Q: What does EAM (force field) give for the Fe-Ag compound FeAg (space group P4/mmm) (at the lattice parameters of FePt)?
A: The bulk modulus is 200 GPa.

Q: What does bond-order (force field) give for Cd3SeTe2 (space group P3m1) (uniaxially strained by -2.4% along [0001])?
A: The min. optical phonon freq. at Γ (imag. as negative) is 36.93 cm⁻¹.

Q: What does rev-vdW-DF2 give for the tungsten molybdenum sulfide W3MoS8 (space group P-6m2)?
A: The hole effective mass (harmonic mean over directions) is 0.734 mₑ.

Task: estimate the r²SCAN result for a sheet of germanium(II) sulfide (GeS) (ε_biax = -0.75% in plane).
Answer: IP 5.27 eV

Q: What does LDA give for the Pd-Fe compound PdFe (space group Pm-3m) (remark: not the ground state)?
A: The volume per atom is 13.0 Å³ per atom.

Q: What does PBEsol give for the Li-Ir-Ga compound LiIrGa2 (space group Fm-3m)?
A: The near-Fermi-level density of states (DOS, window half-width ≈ 0.2 eV) is 0.387 states/eV per atom, the Fermi velocity averaged over the Fermi surface is 8.169 10⁵ m/s, the G_VRH is 44.54 GPa, the Young's modulus (Voigt–Reuss–Hill average) is 120.9 GPa, the elastic stiffness c11 is 161.6 GPa and the elastic stiffness c12 is 131.5 GPa.

Q: What does PBE+D3(BJ) give for α-cristobalite silicon(IV) oxide?
A: The calculated E_g (direct) is 5.625 eV.
Measurements on SiO2 (P42/mnm) find an optical gap of 8.75 eV (single crystal, 290 K, optical absorption threshold).

Q: What does PBEsol give for the magnesium titanium oxide Mg3Ti2O7 (space group Cmc2_1) (ε_biax = +2.4% in the (001) plane)?
A: The a-axis lattice constant is 18.15 Å, the lattice parameter b is 5.247 Å, the cell parameter along the c axis is 5.220 Å, the density is 3.750 g/cm^3, the ⟨d_NN⟩ is 1.949 Å and the min. Ti–1NN distance is 1.893 Å.

Task: estimate the LDA result for ZrSi3C2Ge2 (space group P3m1).
Answer: volume per atom 16.7 Å³ per atom

Task: estimate the PBEsol result for Sr2Pd4As2SbP (space group P4mm) (+2.4% biaxial strain in the (100) plane, other dimensions held).
Answer: near-Fermi-level density of states (DOS, window half-width ≈ 0.2 eV) 0.473 states/eV per atom, strain energy per atom 14.12 meV/atom and average in-plane normal stress (+ tensile, − compressive) 4.293 GPa

Q: What does PBEsol give for gallium mononitride (GaN) (+4.5% shear, axes [1-100] and [0001]) (remark: without LO-TO splitting)?
A: The ω_max(Γ) is 677 cm⁻¹.
When unstrained GaN (P63mc) is measured, the highest zone-centre phonon is 692 cm⁻¹ (300 K, inelastic x-ray scattering).

Q: What does r2SCAN+rVV10 give for 1T-platinum ditelluride ((10-10) biaxial strain, ε_∥ = +2%, ε_⊥ = 0) (remark: doubtful)?
A: The Fermi velocity averaged over the Fermi surface is 5.295 10⁵ m/s.

Task: estimate the LDA result for the strontium zirconium titanium oxide Sr2ZrTiO6 (space group P4/mmm).
Answer: hole effective mass (harmonic mean over directions) 1.348 mₑ

Q: What does MACE-MPA-0 (machine-learned potential) give for the cobalt palladium nickel germanide CoPdNi2Ge4 (space group Pm)?
A: The volume per atom is 14.3 Å³ per atom.

Q: What does PBEsol give for a sheet of TiVPbS6?
A: The work function φ is 6.01 eV.

Q: What does WC give for the Co-Cu-Ag-Cd compound CoCu3AgCd3 (space group P4mm) (remark: not the ground state)?
A: The near-Fermi-level density of states (DOS, window half-width ≈ 0.2 eV) is 0.562 states/eV per atom, the spin polarization ratio near the Fermi energy is -39.02 % and the maximum local spin moment is 1.358 μB.

Q: What does r²SCAN give for a sheet of tungsten zirconium sulfide WZrS4?
A: The work function φ is 5.41 eV.

Task: estimate the PBEsol result for barium selenate (BaSeO4) (space group F-43m) (external pressure of 7.5 GPa).
Answer: a-axis lattice constant 7.287 Å, density 4.812 g/cm^3, ⟨d_NN⟩ 1.873 Å, min. Ba–1NN distance 3.010 Å, longest Ba bond length in the first coordination shell 3.010 Å and relative change in volume ΔV/V_0 -11.21 %

Q: What does HSE06@PBE give for the tin silicide SnSi3 (space group P-4m2) (+2.25% axial strain along [110] at fixed cross-section)?
A: The calculated E_g (direct) is 0.950 eV.

Q: What does PBEsol give for the Ir-Co-Al compound IrCoAl2 (space group P4/mmm) (uniaxially strained by -1% along [110])?
A: The average transverse strain is 0.249 %.

Q: What does PBE give for the cobalt nickel germanide Co4NiGe10 (space group I4/mmm)?
A: The volume per atom is 15.6 Å³ per atom.

Q: What does rSCAN give for the Ca-Al compound CaAl2 (space group P6/mmm) (input structure in space group P-3m1) (remark: doubtful)?
A: The Fermi velocity averaged over the Fermi surface is 8.136 10⁵ m/s.

Q: What does MACE-MPA-0 (machine-learned potential) give for MoCrO6 (space group Amm2) (-1.5% biaxial strain in the (001) plane) (remark: doubtful: it relaxed to a cell whose proportions differ from the given one's by over 8%)?
A: The strain energy per atom is 2.177 meV/atom and the average in-plane normal stress (+ tensile, − compressive) is -1.468 GPa.

Task: estimate the PBE result for the sodium silver lithium sulfide NaAg3Li4S4 (space group P-43m) (ε_biax = -1% in the (001) plane).
Answer: calculated E_g (direct) 1.051 eV